First-principles data

MACE-MPA-0 (machine-learned potential) predicts that rhombohedral Pb5Zr3Hf2O15 (space group R3m) has an elastic constant C44 of 43.38 GPa, a Poisson's ratio (Hill average) of 0.307, a longitudinal speed of sound in a polycrystal of 4.831 km/s, a transverse speed of sound in a polycrystal of 2.548 km/s and an elastic Debye temperature of 343.4 K.
PET-MAD-S 1.6+D3(BJ) (machine-learned potential) predicts that rhombohedral MgZn6Se7 (space group R3m) has an elastic constant C44 of 23.20 GPa.
MACE-MPA-0 (machine-learned potential) gives hexagonal IrCu (space group P-6m2) an elastic constant C44 of 67.06 GPa, a Poisson's ratio (Hill average) of 0.333, a longitudinal speed of sound in a polycrystal of 4.804 km/s, a transverse speed of sound in a polycrystal of 2.404 km/s and an elastic Debye temperature of 338.4 K.
LDA gives rhombohedral aluminium fluoride (remark: doubtful: it relaxed to a cell whose proportions differ from the given one's by over 8%) an elastic constant C44 of 104.7 GPa.
PET-MAD-S 1.6 (machine-learned potential) predicts that tetragonal Ag2CaNI (space group P4/mmm) has an elastic constant C44 of 28.39 GPa.
SevenNet-0 (machine-learned potential) predicts that Fe2MnNi (space group R-3m) has an elastic constant C44 of 50.97 GPa, a Poisson's ratio (Hill average) of 0.323, a longitudinal speed of sound in a polycrystal of 5.594 km/s, a transverse speed of sound in a polycrystal of 2.863 km/s and an elastic Debye temperature of 429.6 K.
MACE-MPA-0 (machine-learned potential) gives rhombohedral AgLiTa2O6 (space group R3) an elastic constant C44 of 57.68 GPa, a Poisson's ratio (Hill average) of 0.258, a longitudinal speed of sound in a polycrystal of 4.990 km/s, a transverse speed of sound in a polycrystal of 2.849 km/s and an elastic Debye temperature of 412.6 K.
EAM (force field) gives tetragonal AuNi2 (space group I4/mmm) an elastic constant C44 of 83.41 GPa and a Poisson's ratio (Hill average) of 0.399.
PET-MAD-S 1.6 (machine-learned potential) predicts that KAgBr2 (space group P-3m1) has an elastic constant C44 of 9.39 GPa, a Poisson's ratio (Hill average) of 0.351, a longitudinal speed of sound in a polycrystal of 2.951 km/s, a transverse speed of sound in a polycrystal of 1.414 km/s and an elastic Debye temperature of 153.5 K.
GGA-PBEsol gives L12 Pt3Ga an elastic constant C44 of 112.5 GPa, a Poisson's ratio (Hill average) of 0.332, a longitudinal speed of sound in a polycrystal of 4.513 km/s, a transverse speed of sound in a polycrystal of 2.263 km/s and an elastic Debye temperature of 308.5 K.
PET-OMat-S (machine-learned potential) predicts that PdCuCoSn (space group P3m1) has an elastic constant C44 of 29.29 GPa, a Poisson's ratio (Hill average) of 0.441, a longitudinal speed of sound in a polycrystal of 3.660 km/s, a transverse speed of sound in a polycrystal of 1.190 km/s and an elastic Debye temperature of 157.7 K.
PET-OMat-S (machine-learned potential) predicts that trigonal NbSiC2 (space group P3m1) has an elastic constant C44 of 21.09 GPa.
SevenNet-l3i5 (machine-learned potential) gives Ag2TaNbO6 (space group R-3) an elastic constant C44 of 59.30 GPa.
MACE-MPA-0 (machine-learned potential) predicts that hexagonal ScTaCO (space group P-6m2) has an elastic constant C44 of 104.8 GPa.
MACE-MPA-0 (machine-learned potential) gives Sr2TiMoS6 (space group I4/m) an elastic constant C44 of 21.83 GPa, a Poisson's ratio (Hill average) of 0.333, a longitudinal speed of sound in a polycrystal of 5.240 km/s, a transverse speed of sound in a polycrystal of 2.624 km/s and an elastic Debye temperature of 314.8 K.
Tersoff (force field) gives hexagonal-diamond Ge (space group P63/mmc) (started as lonsdaleite) an elastic constant C44 of 53.63 GPa, an energy relative to the P63/mmc structure of 0.00 meV/atom, a Poisson's ratio (Hill average) of 0.195, a Vickers hardness (empirical estimate) of 8.771 GPa, a longitudinal speed of sound in a polycrystal of 5.362 km/s and a transverse speed of sound in a polycrystal of 3.301 km/s. As measured, Ge (Fd-3m) has a microindentation hardness of 7.644 GPa, a longitudinal speed of sound of 5400 m/s and a transverse speed of sound of 3.1 km/s (293 K). As measured, Ge (diamond cubic, Fd-3m) has a Poisson's ratio of 0.278 (125 to 375 K).
PET-OMAD-S+D3(BJ) (machine-learned potential) gives rhombohedral zinc germanium nitride (space group R-3m) an elastic constant C44 of 65.05 GPa, a Poisson's ratio (Hill average) of 0.273, a longitudinal speed of sound in a polycrystal of 7.089 km/s, a transverse speed of sound in a polycrystal of 3.965 km/s and an elastic Debye temperature of 625.8 K.
PET-OMat-S (machine-learned potential) predicts that rhombohedral Co2Pd2Fe (space group R3m) has an elastic constant C44 of 12.95 GPa, a Poisson's ratio (Hill average) of 0.426, a longitudinal speed of sound in a polycrystal of 4.630 km/s, a transverse speed of sound in a polycrystal of 1.666 km/s and an elastic Debye temperature of 239.4 K.
MS2 predicts that face-centered cubic gold has an elastic constant C44 of 36.86 GPa, a Poisson's ratio (Hill average) of 0.435, a longitudinal speed of sound in a polycrystal of 3.316 km/s, a transverse speed of sound in a polycrystal of 1.127 km/s and an elastic Debye temperature of 148.7 K. As measured, it has a C44 of 42 GPa (cubic, single crystal, 296.5 K), a Poisson's ratio of 0.44 (polycrystal, 295 K), a longitudinal speed of sound of 3240 m/s (293 K, hard-drawn), a transverse speed of sound of 1.2 km/s (polycrystal, 295 K) and a Debye temperature of 165 K (fcc, 0 K, calorimetric).
PET-MAD-S 1.6 (machine-learned potential) gives hexagonal SiGe (space group P-6m2) an elastic constant C44 of 40.85 GPa, a Poisson's ratio (Hill average) of 0.235, a Vickers hardness (empirical estimate) of 7.435 GPa, a longitudinal speed of sound in a polycrystal of 6.040 km/s, a transverse speed of sound in a polycrystal of 3.553 km/s and an elastic Debye temperature of 422.0 K.
PET-MAD-S 1.6 (machine-learned potential) predicts that rhombohedral Au4Li (space group R-3m) has an elastic constant C44 of 15.09 GPa, a Poisson's ratio (Hill average) of 0.395, a longitudinal speed of sound in a polycrystal of 2.920 km/s, a transverse speed of sound in a polycrystal of 1.217 km/s and an elastic Debye temperature of 159.9 K.
MACE-MPA-0 (machine-learned potential) predicts that trigonal tin dioxide (space group P3_221) (on the lattice of TiO2) has an elastic constant C44 of 5.47 GPa, a Poisson's ratio (Hill average) of 0.221, a longitudinal speed of sound in a polycrystal of 1.688 km/s, a transverse speed of sound in a polycrystal of 1.010 km/s and an elastic Debye temperature of 123.2 K. Experimentally, unstrained SnO2 (P42/mnm) has a Poisson's ratio of 0.291 (polycrystal, 293 K) and a Debye temperature of 570 K. Experimentally, unstrained SnO2 (cassiterite, P42/mnm) has a transverse speed of sound of 3.4 km/s (mean value for mineral). Experimentally, unstrained SnO2 (rutile, P42/mnm) has a longitudinal speed of sound of 7.02 km/s.
GFN1-xTB (tight binding) predicts that rhombohedral In4PAs3 (space group R3m) has an elastic constant C44 of 13.02 GPa.
PET-OMAD-S (machine-learned potential) predicts that tetragonal Ca4CCl4 (space group I4/mmm) has an elastic constant C44 of 35.63 GPa, a Poisson's ratio (Hill average) of 0.266, a longitudinal speed of sound in a polycrystal of 5.660 km/s, a transverse speed of sound in a polycrystal of 3.198 km/s and an elastic Debye temperature of 383.5 K.
PET-MAD-S 1.6 (machine-learned potential) gives BaSrHgAs2 (space group P3m1) an elastic constant C44 of 22.66 GPa.
GGA-PBEsol predicts that Ga5AlN4As2 (space group P3m1) has an elastic constant C44 of 43.80 GPa, a Poisson's ratio (Hill average) of 0.292, a Vickers hardness (empirical estimate) of 8.386 GPa, a longitudinal speed of sound in a polycrystal of 5.853 km/s, a transverse speed of sound in a polycrystal of 3.170 km/s and an elastic Debye temperature of 431.3 K.
SevenNet-l3i5 (machine-learned potential) predicts that hexagonal Ni2Al5 (space group P6_3/mmc) has an elastic constant C44 of 41.61 GPa, a Poisson's ratio (Hill average) of 0.353, a longitudinal speed of sound in a polycrystal of 6.224 km/s, a transverse speed of sound in a polycrystal of 2.970 km/s and an elastic Debye temperature of 410.6 K.
MACE-MPA-0 (machine-learned potential) predicts that Zn6Te5O (space group P31m) has an elastic constant C44 of 17.35 GPa, a Poisson's ratio (Hill average) of 0.316, a longitudinal speed of sound in a polycrystal of 3.728 km/s, a transverse speed of sound in a polycrystal of 1.933 km/s and an elastic Debye temperature of 218.4 K.
EAM (force field) gives trigonal AgNi (space group P3m1) an elastic constant C44 of 33.98 GPa, a Poisson's ratio (Hill average) of 0.354, a longitudinal speed of sound in a polycrystal of 4.162 km/s, a transverse speed of sound in a polycrystal of 1.978 km/s and an elastic Debye temperature of 271.8 K.
PET-OMat-S (machine-learned potential) predicts that tetragonal FeMn2CSi (space group P4/mmm) has an elastic constant C44 of 67.95 GPa.
PET-MAD-S 1.6 (machine-learned potential) gives CsAgF2 (space group P4/mmm) an elastic constant C44 of 5.40 GPa and a Poisson's ratio (Hill average) of 0.411.
MACE-MPA-0 (machine-learned potential) predicts that tetragonal Cd4SeTe3 (space group P-4m2) has an elastic constant C44 of 17.70 GPa, a Poisson's ratio (Hill average) of 0.343, a longitudinal speed of sound in a polycrystal of 3.056 km/s, a transverse speed of sound in a polycrystal of 1.493 km/s and an elastic Debye temperature of 152.5 K.